First-principles data

Calculations on Br substituting for S (next to 3 Nb) in NbSnS4 [P-3m1] (1 in 16) with PBE+D3(BJ) yield a mean density of states in a window of roughly ±0.4 eV centred on EF of 0.312 states/eV per atom.
With PBE, we obtain for neutral Rh on the Ga site in Ga₂Rh₅As [Pbam] (32-atom supercell, elemental reference states) (remark: doubtful: it includes the strain energy of another functional's geometry) a ΔEf of 2.52 eV.
Calculations on a (110)-oriented surface of AlCuRu [F-43m] (7.9 Å slab) with r²SCAN yield an electron work function of 4.43 eV.
Calculations on Ni3PtGeSi3 [Pm] with PBE yield a V/N of 13.4 Å³/atom.
With PBEsol, we obtain for a (100)-oriented surface of SnSi₂CGe₂ [Imm2] (7.7 Å slab) (remark: doubtful) a mean density of states in a window of roughly ±0.2 eV centred on EF of 0.231 states/eV per atom.
With PW91, we obtain for a neutral V-on-Mn antisite in VMn [Pm-3m] (32-atom cell) (remark: doubtful: the average over energy may be far from the value at the Fermi level itself, and can even change the other way) a mean density of states in a window of roughly ±0.4 eV centred on EF of 0.525 states/eV per atom.
With HSE06@PBE, we obtain for a sheet of HfS2 a computed max. energy gap near EF of 2.230 eV and a computed highest occupied to lowest unoccupied eigenvalue gap of 2.230 eV.
With PBEsol, we obtain for a (001)-oriented surface of Te₁₁Se [C2] (17.7 Å slab) a γ_surf of 0.50 J m-2.
With PBE+D3(BJ), we obtain for a sheet of CuNi3I8 [C2/m] (2 layers) an energy of cleavage of 0.32 J m-2.
With RPBE, we obtain for a (10-10)-oriented surface of K₂GeF₆ [P-3m1] (19.5 Å slab) an electron affinity of 0.81 eV.
With PET-MAD-S 1.6 (machine-learned potential), we obtain for Au incorporated on the Mg sublattice in InMg₃Ca₂ [R-3m] (1 out of 12) a ΔE_sub of -1.13 eV.
With r²SCAN, we obtain for CSi7 [P-4m2] a lattice parameter a of 3.648 Å and a unit cell dimension c of 10.43 Å.
Calculations on a (010)-oriented surface of TiSi [Cmmm] (10.2 Å slab) with LDA yield a γ_surf of 1.49 J m-2.
With PET-OMat-S (machine-learned potential), we obtain for a (10-10)-oriented surface of melonite (NiTe₂) (16.6 Å slab) a γ_surf of 0.43 J m-2.
Calculations on Zn₅MgSe₃Te₃ [P3m1] with PBE yield a computed max. energy gap near EF of 0.686 eV and a computed highest occupied to lowest unoccupied eigenvalue gap of 0.686 eV.
With RPBE, we obtain for a neutral O vacancy (site 1 of 2) in SiO₂ [I-4] (36 atoms/cell) a computed max. energy gap near EF of 6.196 eV and a computed highest occupied to lowest unoccupied eigenvalue gap of 6.196 eV. As measured, undoped SiO2 (phase not stated) has a band gap of 9.0 eV (300 K).
Calculations on a (110)-oriented surface of ferrite (Fe) (10.0 Å slab) with PW91 yield a computed bandgap energy of 0.00 eV. Experiment gives bulk Fe (Im-3m) a band gap of 0 eV (a metal, no gap).
With r²SCAN+rVV10, we obtain for AlY₂Si₂ [Immm] a mean density of states in a window of roughly ±0.4 eV centred on EF of 0.401 states/eV per atom.
Calculations on a (100)-oriented surface of Al₂InSbAs₂ [Imm2] (10.5 Å slab) with r²SCAN yield a computed bandgap energy of 0.88 eV.
With LDA, we obtain for a (010)-oriented surface of CdMg₄O₅ [Immm] (8.6 Å slab) a mean nearest-neighbour distance of 2.100 Å, an extent of the slab's atomic coordinates along the surface normal of 6.852 Å and a minimum nearest-neighbour distance of 2.041 Å.
With r²SCAN+D3(BJ), we obtain for a sheet of HgPSe3 [C2/c] (1 layer) an energy of cleavage of 0.28 J m-2.
Calculations on a (110)-oriented surface of InTl [Imma] (5.6 Å slab) with MACE-MPA-0 (machine-learned potential) yield a γ_surf of 0.28 J m-2.
Calculations on a two-dimensional crystal of WTaSe₄ [C2/m] (1-layer slab) with PBE+D3(BJ) yield a mean density of states in a window of roughly ±0.2 eV centred on EF of 0.562 states/eV per atom.
With revPBE, we obtain for a two-dimensional crystal of WS₂ a computed bandgap energy of 1.83 eV.